DFT results

Formula; Symmetry; System; expt.; Theory; Result
TiCoB; P-62m; compare: mixture; -; DFT (PBE); "volume in PBE 10.27 Å³ per atom; formation energy in PBE -0.717 eV per atom"
CeRh2P2; P4/nmm; -; -; r2SCAN meta-GGA; formation energy -1.23 eV/atom
Mn2SiN3; Cc; -; -; r2SCAN meta-GGA; volume 10.8 Å³/atom
Ti4N5; I4/m; -; -; DFT (PBE); volume 10.3 Å³/atom
SiB5C; C2/m; -; -; DFT (PBE); "shear modulus 169 GPa; Young's modulus 391 GPa"
Bi2SeS2; P3m1; -; -; r2SCAN+D4; formation energy -0.43 eV/atom
LaFe3P; P4/nmm; -; -; DFT (PBE); volume 16.8 Å³/atom
Li2CuAg2Al; I4/mmm; -; -; r2SCAN meta-GGA; calculated band gap 0.00 eV
Ca2MnWO6; P21/c; -; ordered moment = 4.91 μB (for Mn, 1.9 K, neutron powder diffraction); r2SCAN+U; "largest atomic moment 4.20 μB; magnetisation 0.00 T; lead of parallel spins over the best other order -7 meV per magnetic atom"
Zn2Ga3F13; R-3m; -; -; DFT (PBE); net magnetic moment 0.00 μB/atom
NaLiMn3S4; P-42m; -; -; r2SCAN meta-GGA; bipolar splitting 0.00 eV
ThPtP; I41md; -; -; r2SCAN meta-GGA; "density 12.35 g/cm³; cohesive energy 6.48 eV/atom; states at Fermi level 0.703 per eV per atom"